GeGa2Te4 in R3m by r2SCAN+rVV10 -> DOS within ~0.2 eV of E_F 0.196 states/eV per atom
ScInO3 (scandium indium oxide) in R32 by HSEsol -> theoretical direct band gap 4.681 eV
SnO2 (tin oxide) in P42/nmc by GW (G0W0@PBE) -> theoretical direct band gap 2.266 eV [observed: SnO2 (rutile, P42/mnm): band gap = 3.8 eV (powder, UV-vis-NIR diffuse reflectance)]
γ-Ca2SiO4 in Pnma, (001) biaxial strain, ε = -1.5% by r2SCAN -> V/N 13.5 Å³/atom [observed: unstrained Ca2SiO4 (Pnma): volume = 13.81 Å³/atom (diffraction)]
ordered ZnS0.5Se0.25Te0.25 in Pmm2 by Stillinger-Weber (force field) -> wavenumber of the lowest-lying optical phonon at the Brillouin zone centre (negative if imaginary) 64.29 cm⁻¹
rock-salt SiC in Fm-3m, +2.4% uniaxial strain along [111] by PBE (remark: doubtful) -> total energy per atom referenced to zero strain 9.602 meV/atom
Ga2O3 in Pbcn by PBEsol -> incompressibility 221 GPa [observed: Ga2O3 (β, C2/m): bulk modulus = 185 GPa (298 K, Voigt average of measured single-crystal stiffnesses)]
Cu2Cd5 in P63/mmc, +1.5% uniaxial strain along [0001] by SevenNet-l3i5 (machine-learned potential) -> V/N 19.0 Å³/atom
In2GaPAs2 in P-4m2 by PBEsol -> C44 41.24 GPa, polycrystalline Poisson's ratio ν (Hill average) 0.283, H_V (empirical estimate) 4.804 GPa, v_L (polycrystal) 4.477 km/s, polycrystalline transverse sound velocity 2.463 km/s, Debye temperature (elastic) 278.3 K
In2Al5AsSb4P2 in Cm, uniaxial strain ε = +1% along [100] by PBEsol -> reciprocal of the direction-averaged inverse hole effective mass 0.265 m₀, total energy per atom referenced to zero strain 0.486 meV/atom, uniaxial stress (tension positive) 0.588 GPa
YAlGa2N4 (yttrium aluminum gallium nitride) in I-4, uniaxial strain ε = -0.8% along [001] by r2SCAN -> a 4.707 Å, cell length c 9.098 Å, calculated density 5.129 g/cc, mean nearest-neighbour (NN) spacing 1.969 Å, distance from nitrogen to the closest atom in its first coordination shell 1.915 Å, distance from N to its farthest first-shell neighbor 2.218 Å
ordered Na0.5Li1.5Se in Cmme by PBE (remark: doubtful: it includes the strain energy of another functional's geometry) -> heat of formation -0.95 eV/atom
ordered W0.5Mo0.5O3 in P4mm, (001) biaxial strain, ε = +1.5% by PET-MAD-S 1.6 (machine-learned potential) (remark: without LO-TO splitting) -> highest Γ-point phonon frequency 943 cm⁻¹
Li2HgI4 (lithium mercury iodide) in I-4 by revPBE+D3(BJ) -> Debye temperature (elastic) 108.9 K
Pb2GeSe3 in P-3m1 by PBE -> V/N 27.7 Å³/atom
WMoS2Se2 in P-6m2, +1% biaxial strain in the (0001) plane by GFN1-xTB (tight binding) (remark: doubtful: it relaxed to a cell whose proportions differ from the given one's by over 8%) -> total energy per atom referenced to zero strain 2.147 meV/atom, average in-plane stress (σ_xx + σ_yy)/2 (tensile > 0) 1.863 GPa
CSiO4 in P-6m2 by LDA -> heat of formation -1.96 eV/atom
wurtzite GaAs in P63mc by GW (G0W0@PBE) -> theoretical direct band gap 1.277 eV [observed: GaAs (F-43m): band gap = 1.43 eV (bulk)]
Tl2Ga2SbBi3 in Pm by PBEsol -> a 4.440 Å, unit-cell edge length b 4.432 Å, cell length c 11.33 Å, calculated density 9.700 g/cc, mean nearest-neighbour (NN) spacing 2.978 Å, β (conventional cell) 95.10 degrees
ZrAs2 in Pnma, +4.5% shear strain between [100] and [010] by rSCAN -> DOS within ~0.4 eV of E_F 0.173 states/eV per atom
MgPbO2 in Amm2 by vdW-DF-C09 -> theoretical E_gap 0.70 eV
Rb2CsScF6 in I4/m, +2.4% biaxial strain in the (110) plane, other dimensions held by HSE06 -> theoretical direct band gap 8.067 eV
ordered Ge0.25Si0.75O2 in Cmmm, (001) biaxial strain, ε = +0.5% by PBEsol (remark: without LO-TO splitting) -> highest Γ-point phonon frequency 890 cm⁻¹
Cs2AgSbBr6 double perovskite in Fm-3m, -2% biaxial strain in the (001) plane by PBEsol -> total energy per atom referenced to zero strain 5.097 meV/atom, average in-plane stress (σ_xx + σ_yy)/2 (tensile > 0) -1.240 GPa